{"formula": "Sc2SeS", "sg": "R-3m", "xc": "DFT (PBEsol)", "remark": "without LO-TO splitting", "highest zone-center phonon [cm-1]": 355}
{"formula": "BaCu2As2", "sg": "P4/mmm", "case": "in the BaPd2As2 lattice", "xc": "DFT (PBEsol)", "remark": "without LO-TO splitting", "highest zone-center phonon [cm-1]": 186}
{"formula": "HgGa2SeTe3", "sg": "P1", "xc": "DFT (PBEsol)", "remark": "without LO-TO splitting", "highest zone-center phonon [cm-1]": 230}
{"formula": "CaInGe", "sg": "P63/mmc", "xc": "DFT (PBEsol)", "remark": "without LO-TO splitting", "highest zone-center phonon [cm-1]": 240}
{"formula": "La2Cl3I3", "sg": "P-6", "xc": "PET-MAD-S 1.6 (machine-learned potential)", "remark": "without LO-TO splitting", "highest zone-center phonon [cm-1]": 232}
{"formula": "Cs2TiF4Cl2", "sg": "C2/m", "case": "under 3 GPa", "xc": "r2SCAN meta-GGA", "remark": "without LO-TO splitting", "highest zone-center phonon [cm-1]": 591}
{"formula": "La2RhNiB2N2", "sg": "P-4m2", "xc": "DFT (PBEsol)", "remark": "without LO-TO splitting", "highest zone-center phonon [cm-1]": 986}
{"formula": "YInSe3", "sg": "Pnma", "xc": "r²SCAN+D3(BJ)-ATM", "remark": "without LO-TO splitting", "highest zone-center phonon [cm-1]": 220}
{"formula": "SnS2", "sg": "Fd-3m", "case": "-1.2% uniaxial strain along [001]", "experiment": "unstrained SnS2 (P-3m1): highest zone-centre phonon = 339 cm⁻¹ (single crystal, room-temperature far-infrared reflectivity)", "xc": "CHGNet 0.3.0 (machine-learned potential)", "remark": "without LO-TO splitting", "highest zone-center phonon [cm-1]": 292}
{"formula": "Tl2Al2SeTe3", "sg": "P3m1", "xc": "rVV10", "remark": "without LO-TO splitting", "highest zone-center phonon [cm-1]": 328}
{"formula": "ZnRhF6", "sg": "R-3", "xc": "r2SCAN meta-GGA", "remark": "without LO-TO splitting", "highest zone-center phonon [cm-1]": 613}
{"formula": "MgHgSe2", "sg": "P3m1", "xc": "DFT (PBEsol)", "remark": "without LO-TO splitting", "highest zone-center phonon [cm-1]": 289}
{"formula": "LiAsN2", "sg": "I-42d", "xc": "DFT (PBEsol)", "remark": "without LO-TO splitting", "highest zone-center phonon [cm-1]": 822}
{"formula": "rocksaline MgMoN2", "case": "+4.5% biaxial strain in (10-10), no Poisson relaxation", "xc": "DFT (PBEsol)", "remark": "without LO-TO splitting", "highest zone-center phonon [cm-1]": 703}
{"formula": "GdFClI", "sg": "R3m", "xc": "SevenNet-l3i5+D3(BJ) (machine-learned potential)", "remark": "without LO-TO splitting", "highest zone-center phonon [cm-1]": 302}
{"formula": "rock-salt HfN", "sg": "Fm-3m", "case": "+1.8% shear strain between [110] and [001]", "xc": "optB88-vdW", "remark": "without LO-TO splitting", "highest zone-center phonon [cm-1]": 487}